When CoSn₄ in Ccce (lattice parameters set to AuSn₄ values) is calculated with DFT (LDA), the calculated band gap Eg is 0.00 eV.
We ran MACE-MPA-0 (machine-learned potential) on Gd₂O₃ in R3̄c and found that its V/N is 15.6 Å3/atom. In experiments on Gd2O3 (Ia-3), the volume is 15.80 Å³/atom (293 K, diffraction).
We ran PET-OMat-S (machine-learned potential) on ordered Mg₀.₅Zn₀.₅S₀.₇₅Te₀.₂₅ in Amm2 (under an applied pressure of 1 GPa) and found that its softest optical mode frequency at q = 0 (negative if unstable) is 47.09 cm^-1.
When In2AlGaSe6 in P1 is calculated with vdW-DF2 (remark: doubtful), the mh* (harmonic average over directions) is 2.615 m0.
When Mg₃Ga in Pm3̄m is calculated with SCAN, the calculated band gap Eg is 0.00 eV.
When Rh₅Ni in P4/mmm (+2% [001] uniaxial strain) is calculated with DFT-r2SCAN, the unit cell dimension a is 2.662 Å, the c-axis lattice parameter is 11.26 Å, the theoretical density is 11.93 g/cm³, the average nearest-neighbour interatomic distance is 2.619 Å, the shortest Ni–neighbor distance in the first coordination shell is 2.577 Å and the maximum distance from Ni to its first-shell neighbors is 2.662 Å.
We ran DFT-PBEsol on Cu2CdGeSe2Te2 in Fmm2 and found that its bulk modulus is 59 GPa.
When h-BN in P63/mmc (+3% shear strain between [1-100] and [0001]) is calculated with r2SCAN+rVV10, the total energy per atom referenced to zero strain is 0.150 meV/atom and the τ is 0.181 GPa.
We ran PET-MAD-S 1.6 (machine-learned potential) on Rb2CaCl4 in I4/mmm (remark: without LO-TO splitting) and found that its maximum zone-center phonon frequency (no LO-TO splitting) is 307 cm^-1.
When Hf₅Cd in P4/mmm is calculated with SevenNet-l3i5 (machine-learned potential) (remark: without LO-TO splitting), the maximum zone-center phonon frequency (no LO-TO splitting) is 128 cm^-1.
When CsSiH₂ in C2 is calculated with DFT-r2SCAN, the ε∞ (isotropic average) is 3.163 and the long-wavelength index of refraction (isotropic average) is 1.778.
We ran MACE-MPA-0 (machine-learned potential) on Sr2ZnO3 in Immm (remark: without LO-TO splitting) and found that its maximum zone-center phonon frequency (no LO-TO splitting) is 513 cm^-1.
When ordered Ga₀.₅Al₁.₅NBi in Cmm2 (lattice parameters set to GaAl₃N₂Sb₂ values) is calculated with MACE-MPA-0 (machine-learned potential), the softest optical mode frequency at q = 0 (negative if unstable) is -136.1 cm^-1.
When BaLaAu₂As₂ in P3̄m1 is calculated with DFT-r2SCAN (remark: doubtful), the c-axis resistivity–mean free path product is 628.0 10⁻¹⁶ Ω m².
When rutile-type RuO₂ (+1.5% (110) biaxial strain) is calculated with rSCAN, the calculated band gap Eg is 0.00 eV. Experiment gives unstrained RuO2 (rutile, P42/mnm) a band gap of 0 eV (metallic, no gap).
We ran DFT-r2SCAN on CaNiMnGe2 in I-4m2 and found that its theoretical density is 5.702 g/cm³, its average nearest-neighbour interatomic distance is 2.578 Å, its unit cell dimension a is 4.082 Å, its c-axis lattice parameter is 10.45 Å and its ⟨dNN⟩ (Ni site, 4-fold coordination) is 2.433 Å.
When TaNO in C2/m is calculated with DFT-PBEsol, the V/N is 13.4 Å3/atom. Experimentally, TaNO (C2/m) has a volume of 13.51 Å³/atom (diffraction).
We ran SOGGA on Sc2ZnAg in Fm-3m and found that its D(E) averaged from about 0.2 eV below to about 0.2 eV above EF is 0.885 states/eV per atom and its average Fermi velocity is 3.788 10⁵ m/s.
When Li2AcAlTe2SeS in Cm is calculated with DFT-PBEsol, the formation energy is -1.24 eV/atom.
We ran r2SCAN-L on monoclinic Cu2SiS3 in Cc and found that its V/N is 17.5 Å3/atom.
We ran HISS on TiAl5Mo3Ni3 in Cmm2 and found that its calculated band gap Eg is 0.00 eV.
When Zr₃Ta₂Al in Cmmm is calculated with DFT-r2SCAN, the average distance from Zr to its 8 nearest neighbors is 3.005 Å.
We ran DFT-r2SCAN on Sr₂RuGa in R3m (+0.75% (0001) biaxial strain) and found that its unit cell dimension a is 4.304 Å, its c-axis lattice parameter is 24.91 Å, its theoretical density is 4.313 g/cm³, its average nearest-neighbour interatomic distance is 2.868 Å, its shortest Ru–neighbor distance in the first coordination shell is 2.485 Å and its maximum distance from Ru to its first-shell neighbors is 2.485 Å.
When Hf₂ScN in P6₃/mmc is calculated with DFT-PBEsol (remark: without LO-TO splitting), the maximum zone-center phonon frequency (no LO-TO splitting) is 496 cm^-1.